Simulation summary

- zinc-blende gallium mononitride: PET-OMAD-S+D3(BJ) (machine-learned potential) volume per atom 11.2 Å^3/atom [experiment: GaN (P63mc): volume = 11.52 Å³/atom (diffraction)]
- La₂ScAlO₆ (C2/m), biaxial ε∥ = +3%, (100) plane: MACE-MPA-0 (machine-learned potential) volume per atom 12.7 Å^3/atom
- ordered Si₀.₅Ge₀.₅ (Pmma), biaxial ε∥ = -2%, (100) plane: DFT (LDA) volume per atom 20.0 Å^3/atom
- cubic barium zirconium oxide: LAK volume per atom 15.2 Å^3/atom [experiment: volume = 14.73 Å³/atom (diffraction)]
- ScLuAl₂S₆ (P2₁/c): DFT-PBEsol volume per atom 19.6 Å^3/atom
- ZrSSe (P3m1): GFN1-xTB (tight binding) (remark: doubtful: it relaxed to a cell whose proportions differ from the given one's by over 8%) volume per atom 23.0 Å^3/atom
- Ti2HfCN2 (Immm), at 12 GPa: PET-OMAD-S (machine-learned potential) volume per atom 9.8 Å^3/atom
- TiFe (Pm-3m): PET-OMat-S (machine-learned potential) volume per atom 12.9 Å^3/atom [experiment: volume = 13.18 Å³/atom (diffraction)]
- CoIn3 (P42/mnm): DFT-PBEsol volume per atom 20.1 Å^3/atom [experiment: volume = 20.68 Å³/atom (diffraction)]
- Ga2Al2P3As (Amm2): GFN1-xTB (tight binding) volume per atom 22.0 Å^3/atom
- TlGaF4 (I-4m2): DFT (r2SCAN) volume per atom 17.3 Å^3/atom
- ordered W₀.₅Mo₀.₅ (R3̄m), at a pressure of 6 GPa: PET-OMAD-S (machine-learned potential) volume per atom 15.6 Å^3/atom